Calculated properties

| crystal | symmetry | case | functional | remark | result | expt. |
|---|---|---|---|---|---|---|
| GeO2 | I41/amd | - | PBEsol+U | - | V/N 11 A^3/atom | GeO2 (P42/mnm): volume = 9.22 Å³/atom (diffraction) |
| ZrTi2NiSi4 | Pm | - | PET-OMat-S (machine-learned potential) | without LO-TO splitting | highest optical phonon frequency at Γ 414 cm^-1 | - |
| InGaAsSb | Pmm2 | - | MACE-MPA-0 (machine-learned potential) | - | V/N 30 A^3/atom | - |
| h-ScN | P63/mmc | - | B3LYP | - | calculated direct gap E_g,dir 2.724 eV | ScN (rock-salt, Fm-3m): smallest direct gap = 2.1 eV |
| O6 Sn1 Sr2 Ti1 | P4/mmm | keeping the Ba2TiSnO6 lattice | PBE | - | bulk modulus 120 GPa | - |
| Cu4 Ni3 | I4/mmm | under 4 GPa | PBEsol | - | V/N 11 A^3/atom | - |
| BiSbS3 | - | sheet, -1.6% biaxial strain in its plane | HSE06@PBE | doubtful | ionisation energy 6.5 eV | - |
| ZnTe | P63mc | - | HSE06@PBE | - | calculated band-gap energy 1.9 eV | ZnTe (F-43m): band gap = 2.39 eV (2 K) |
| WMoS2Se2 | Pm | -1% biaxial strain in the (001) plane | rev-vdW-DF2 | doubtful: it includes the strain energy of another functional's geometry | strain energy per atom 8.941 meV per atom | - |
| La1 P2 Pd2 | I4/mmm | under biaxial strain of +2.4% in the (001) plane | rev-vdW-DF2 | - | DOS near E_F (about ±0.2 eV) 0.304 states/eV per atom | - |
| Al2 In1 N3 | P3m1 | - | PBEsol | doubtful | average high-frequency dielectric constant 5.918 | - |
| Co2 Ni3 Ru3 | P-4m2 | - | PET-OMat-S (machine-learned potential) | - | V/N 12 A^3/atom | - |
| CsCl-type CoSi | Pm-3m | - | PBE | without LO-TO splitting | highest optical phonon frequency at Γ 265 cm^-1 | CoSi (B20 cubic, P213): highest zone-centre phonon = 423.4 cm⁻¹ (single crystal, 40 K, inelastic neutron scattering) |
| 6H-ZnS | - | - | HSE06@PBE | - | calculated direct gap E_g,dir 3.449 eV | band gap = 3.84 eV (6H) |
| Al2 Rh1 Ru1 | P4/mmm | - | PBEsol | - | V/N 13 A^3/atom | - |
| w-BN | P63mc | - | vdW-DF-cx | - | V/N 6 A^3/atom | BN (F-43m): volume = 5.91 Å³/atom (diffraction) |
| PtPdGeSi | Pmc21 | - | PET-OMat-S (machine-learned potential) | - | V/N 16 A^3/atom | - |
| CsCl-type CsAu | Pm-3m | ε_[001] = +1.2%, uniaxial | r2SCAN+D3(BJ) | - | V/N 38 A^3/atom | unstrained CsAu (Pm-3m): volume = 38.71 Å³/atom (diffraction) |
| Fe1 Mn1 Ni1 | I4mm | ε_[001] = +1.5%, uniaxial | PBE | not the ground state | DOS near E_F (about ±0.2 eV) 1.373 states/eV per atom; average v_F 2.255 10⁵ m/s; spin polarisation near the Fermi level 48.47 %; maximum local spin moment 2.269 μB; strain energy per atom 1.626 meV per atom; applied uniaxial stress (σ > 0 for tension) 3.287 GPa | - |
| Al1 B1 N1 P1 | P3m1 | - | HSE06@PBE | - | calculated direct gap E_g,dir 2.117 eV | - |
| O2 Si1 | P6222 | under biaxial strain of -1% in the (0001) plane | HSE06@PBE | - | calculated band-gap energy 7.4 eV | unstrained O2 Si1 (phase not stated): band gap = 9.0 eV (300 K) |
| Ge2 H2 O3 | R-3 | - | r2SCAN | - | calculated band-gap energy 4.9 eV | - |
| FeCo3P4O16 | Pm | - | PBE+U | - | ΔH_f -2.1 eV atom⁻¹ | - |
| MgTa2O6 | P42/mnm | at 16 GPa | PBEsol | - | min. optical phonon freq. at Γ (imag. as negative) 30.07 cm^-1; average high-frequency dielectric constant 5.175; direction-averaged n(0) 2.275; Δn (n_e − n_o) 0.113 | MgTa2O6 (P42/mnm) at ambient pressure: refractive index = 2.18 (along c, direct focusing in a polarizing microscope) |